Computed values

Ge5Si3 (R3m), +0.75% uniaxial strain along [0001] | LAK | orientationally averaged effective hole mass (harmonic average): 0.138 m_0
epsilon-iron monosilicide (P2_13), +1.6% biaxial strain in the (001) plane | HSEsol | calculated minimum direct band gap: 1.449 eV; vs expt.: unstrained FeSi (cubic FeSi (B20), P213): smallest direct gap 0.07 eV (single crystal, 7 K, spectroscopic ellipsometry)
In2CuSn (P-3m1) | SevenNet-0 (machine-learned potential) (remark: doubtful: it relaxed to a cell whose proportions differ from the given one's by over 8%) | atomic volume: 23 Å3/atom
Ba2CdSnH8 (P4mm), -3% biaxial strain in the (001) plane, other dimensions held | PBE+D3(BJ) | average DOS within approximately ±0.4 eV of the Fermi level: 0.076 states/eV per atom | E_strained − E_unstrained: 8.522 meV per atom | mean in-plane normal stress in the tension-positive convention: -3.095 GPa
GeCrTe3 (R-3), +1% biaxial strain in the (0001) plane | PBE+D3(BJ) | magnetic moment: 0.6 μ_B/atom; vs expt.: unstrained GeCrTe3 (layered van der Waals honeycomb, R-3): saturation moment per atom 0.6 μB (single crystal, 2 K, isothermal magnetization)
HfSn2GeSi2N8 (Cm), +1.6% uniaxial strain along [001] | optB88-vdW | calculated band gap: 1.0 eV
Sn3GeO8 (P2), +1% uniaxial strain along [010] | GGA-PBE (remark: doubtful) | orientationally averaged effective hole mass (harmonic average): 0.770 m_0
Ga4PN3 (P-43m) | PET-OMAD-S (machine-learned potential) | Hill-averaged shear modulus GH: 78.53 GPa | Hill Young's modulus EH: 198.7 GPa | stiffness matrix element C11: 212.0 GPa | stiffness matrix element C12: 105.7 GPa | stiffness matrix element C44: 102.0 GPa
Ga2AlN2Sb (Imm2) | PET-MAD-S 1.6 (machine-learned potential) (remark: doubtful: it relaxed to a cell whose proportions differ from the given one's by over 8%) | atomic volume: 19 Å3/atom
ZnHgCdTe3 (P3m1) | Stillinger-Weber (force field) | bulk modulus: 46 GPa
In8IrLa2 (P4/mmm) | vdW-DF-cx | atomic volume: 25 Å3/atom; vs expt.: volume 24.79 Å³/atom (293 K, diffraction)
RuTiO3 (R3c), at 2.5 GPa | r2SCAN meta-GGA | calculated minimum direct band gap: 0.622 eV
InNaS2 (R-3m) | HSE06@PBE | calculated minimum direct band gap: 3.009 eV
In2Sc5N7 (R-3m), +0.75% biaxial strain in the (0001) plane | GGA-PBE | orientationally averaged effective hole mass (harmonic average): 0.408 m_0 | E_strained − E_unstrained: 1.690 meV per atom | mean in-plane normal stress in the tension-positive convention: 3.193 GPa
TiZrBa2O6 (Pmm2), +0.8% uniaxial strain along [100] | rigid-ion Morse (force field) (remark: doubtful) | atomic volume: 14 Å3/atom
PtNiFe2B4 (Pm), -3% biaxial strain in the (001) plane, other dimensions held | GGA-PBEsol | magnetic moment: 0.0 μ_B/atom
ReMoW2S8 (P3m1) | PBE+D3(BJ) | formation energy: -0.8 eV per atom
divanadium nitride (P4_2/mnm) | SCAN | average DOS within approximately ±0.2 eV of the Fermi level: 0.846 states/eV per atom
TiHfSr2O6 (Fm-3m), -2.4% uniaxial strain along [001] | GGA-PBE | E_strained − E_unstrained: 7.623 meV per atom | longitudinal stress in uniaxial tension (+) or compression (−): -7.787 GPa
ZnPdPt3Co3 (P4mm) | MACE-MPA-0 (machine-learned potential) (remark: without LO-TO splitting) | top zone-centre optical mode: 222 cm-1
SrCo4B (Pnma) | GGA-PBE | a-axis lattice constant: 5.500 angstrom | lattice constant b: 5.349 angstrom | unit cell dimension c: 10.98 angstrom
PdIrRe6 (P-6m2) | DFT-LDA | average DOS within approximately ±0.2 eV of the Fermi level: 0.491 states/eV per atom
NbTaO4 (Cmmm) | rSCAN (remark: doubtful: it includes the strain energy of another functional's geometry) | formation energy: -2.8 eV per atom
NiRu3 (Immm), at 1.5 GPa | GGA-PBEsol | atomic volume: 13 Å3/atom